Calculated properties

When MnWPt$_{10}$ (C2/m, no. 12) is calculated with AM05 (remark: not the ground state), the computed band gap is 0.00 eV. We ran PBEsol on Cd2SSe (P3m1) and found that its computed band gap is 0.63 eV. We ran HSE06 on W$_{3}$V (Cmmm, no. 65) and found that its computed band gap is 0.00 eV. We ran HISS on Zr$_{6}$GaSb (Pm$\bar{3}$, no. 200) and found that its computed band gap is 0.00 eV. When Sc2ZnCdSn2 (Amm2) is calculated with HSEsol, the computed band gap is 0.00 eV. We ran optB88-vdW on ordered W$_{0.75}$Mo$_{0.25}$Se$_{0.5}$Te$_{1.5}$ (P3m1, no. 156) (-1.2% [1$\bar{1}$00] uniaxial strain) and found that its computed band gap is 0.37 eV. We ran HISS on AgGaGeO$_{4}$ (I$\bar{4}$, no. 82) (at the lattice parameters of AgAlGeO$_{4}$) and found that its computed band gap is 3.80 eV. When hexagonal zinc telluride (P6$_{3}$mc, no. 186) (under +2.25% shear between [1$\bar{1}$00] and [11$\bar{2}$0]) is calculated with HSE06, the computed band gap is 2.13 eV. Measurements on ZnTe (P63mc) find a band gap of 2.3 eV (nanostructure, micro-photoluminescence of single nanowires at room temperature).